GGA-PBEsol run on YLuF6 [No. 10] finished: VRH shear modulus G = 43.88 GPa, VRH Young's modulus = 112.8 GPa, Hill-averaged Poisson ratio = 0.286, polycrystalline longitudinal elastic wave velocity vl = 5.127 km/s, polycrystalline transverse sound velocity = 2.807 km/s
r²SCAN run on Sn5ZrCr4O15 [No. 35] finished: net magnetic moment μ = 0.32 μB per atom
optB88-vdW run on CdZnSe2 [P3m1] finished: hole eff. mass (directional harmonic avg.) = 0.198 m_e
r²SCAN run on GaAlBN3 [P3m1] finished: hole eff. mass (directional harmonic avg.) = 0.636 m_e
GGA-PBEsol run on Sr2ZrPbO6 [No. 123], constrained to the Sr2ZrRuO6 lattice finished: average nearest-neighbor distance = 2.166 Å, mean distance d_avg of the 6 nearest atoms from the Pb site = 2.020 Å
WC run on CuAlO2 [Pna21], +3% biaxial strain in the (010) plane, other dimensions held (remark: doubtful) finished: hole eff. mass (directional harmonic avg.) = 6.088 m_e; vs observed: unstrained CuAlO2 (delafossite 3R, R-3m): hole mass 0.6 m_e (single crystal, in the basal plane, 300 K, ARPES)
SCAN run on titanium dioxide [No. 225], constrained to the ZrO2 lattice finished: conduction-band effective mass = 1.06 m_e; vs observed: unstrained TiO2 (anatase, I41/amd): electron mass 1 m_e (single crystal)
r²SCAN run on ordered Sn0.75Si0.25O2 [No. 10] finished: a = 4.598 Å, unit-cell edge length b = 3.093 Å, lattice parameter c = 9.292 Å, mass density = 6.438 g/cm³, average nearest-neighbor distance = 1.939 Å, conventional unit cell angle β = 91.13 degrees